PBEsol predicts that triclinic S₂₄SnV₁₆ (P1̄) has a volume of 15.9 Å³ per atom. As measured, O6Pb3U (Pnma) has a volume of 17.39 Å³/atom (diffraction). r2SCAN predicts that monoclinic O₆Pb₃U (C2/c) has a volume of 18.0 Å³ per atom. r2SCAN gives trigonal Ba₃N₂O₁₂Si₆ (P3̄) a volume of 13.8 Å³ per atom. r2SCAN+rVV10 gives TlYW2O8 (C2/c) a volume of 13.1 Å³ per atom. r2SCAN predicts that monoclinic Ba₈GdO₂₄TaTi₅Zr (Cm) has a volume of 13.9 Å³ per atom. r2SCAN gives monoclinic B₁₃Be₂Y (C2/m) a volume of 8.0 Å³ per atom. r2SCAN gives trigonal AlMo₃Ti₂ (P3̄m1) a volume of 15.5 Å³ per atom. r2SCAN gives cubic C₃NTa₄ (Pm3̄m) a volume of 11.0 Å³ per atom. r2SCAN gives orthorhombic IrPtRh (Cmcm) a volume of 14.4 Å³ per atom. Experimentally, Re2Sc3Si3 (C2) has a volume of 18.20 Å³/atom (diffraction). r2SCAN gives orthorhombic Re₂Sc₃Si₃ (Cmcm) a volume of 17.1 Å³ per atom. r2SCAN predicts that orthorhombic Ba₂CdF₂Li₂Te₃ (Imm2) has a volume of 26.9 Å³ per atom. HSE06+D3 gives monoclinic Cd₇ClHS₇ (P2₁/m) a volume of 23.8 Å³ per atom.